Calculated properties

VPtGa [P63/mmc] / hybrid DFT (HSE06) (remark: not the ground state; doubtful) / calculated E_gap 0.00 eV
monoclinic SnGeO₂ [Pc], (010) biaxial strain, ε∥ = +1%, ε⊥ = 0 / hybrid DFT (HSE06) / calculated E_gap 2.42 eV
triclinic TaNb₂MoC₄ [P1], ordered Cm structure / r²SCAN+SOC / calculated E_gap 0.00 eV
triclinic CuS₂C₂O₆F₆ [P-1] / PBE0 / calculated E_gap 4.03 eV
monoclinic NbW₂S₅Te [Cm], under biaxial strain of -1% in the (010) plane / r²SCAN+D3(BJ) / calculated E_gap 0.00 eV
Mg2AgAlTe4 [I-42m], -1.5% biaxial strain in the (100) plane, other dimensions held / GW (G₀W₀@HSE06) / calculated E_gap 3.28 eV
hexagonal Mo₄InAlC₂ [P-6m2] / MS2 / calculated E_gap 0.00 eV
monoclinic HfZrW₂C₂N₂ [C2/m] / DFT (LDA) / calculated E_gap 0.00 eV
monoclinic Sc₂Mn₂Ga₂C [C2/m], at p = 5 GPa / vdW-DF3-opt2 / calculated E_gap 0.00 eV
beta-indium monoselenide [P6₃/mmc], +2% axial strain along [0001] at fixed cross-section / DD-r²SCANH / calculated E_gap 1.70 eV [experiment: InSe (P63/mmc): band gap = 1.34 eV (as the energy of the lowest free exciton, at 17 K, by optical absorption, on a single crystal)]
monoclinic cupric oxide [C2/c] / DFT (PBEsol) (remark: doubtful: it relaxed to a cell whose proportions differ from the given one's by over 8%) / calculated E_gap 0.00 eV
orthorhombic Ru₂V₂CN₃ [Cmmm], using the Ti₂V₂CN₃ cell parameters / DFT (r2SCAN) / calculated E_gap 0.00 eV
triclinic C₉Fe₃O₉Te₂ [P-1] / B1WC / calculated E_gap 2.70 eV
Al2Ga2N3As [P3m1], -1.2% uniaxial strain along [0001] / hybrid DFT (HSE06) / calculated E_gap 0.00 eV
monoclinic C₂H₄N₂Se₂ [P2₁/c] / LAK / calculated E_gap 2.03 eV
C4H4As8 [P21/c], at 6 GPa / TM / calculated E_gap 0.00 eV